* triclinic C6H11NO5 (P1), pressure: 1 GPa: LDA cell volume per atom 7.2 Å^3/atom; vs experimental value: C6H11NO5 (P1) at ambient pressure: volume = 8.15 Å³/atom (150 K, diffraction)
* quaternary Heusler CrFeCoGe (F-43m), +1.6% biaxial strain in the (001) plane: SCAN+rVV10 (remark: doubtful: the cells may be in different spin or electronic states, so their differences needn't come from the stated change) magnetization M 0.75 μB per atom; vs experimental value: unstrained CrFeCoGe (F-43m): saturation moment per atom = 0.75 μB (polycrystal, 5 K, M(H) in a PPMS)
* hexagonal ScTiNi (P-62m): r²SCAN cell volume per atom 16.8 Å^3/atom
* Rb2CaH4 (I4/mmm): PBEsol enthalpy of formation -0.35 eV per atom
* Ga4AlBAs6 (P3m1), +1% biaxial strain in the (11-20) plane: r²SCAN E(ε) − E(0) 2.280 meV/atom, ⟨σ_∥⟩ (tension positive) 1.677 GPa
* MgCd7SeTe7 (Pmm2): M06 theoretical E_gap 1.97 eV
* tetragonal CSe2 (P4_2/mnm): HISS theoretical E_gap 3.47 eV
* tetragonal VNi2 (I4/mmm): r²SCAN enthalpy of formation -0.20 eV per atom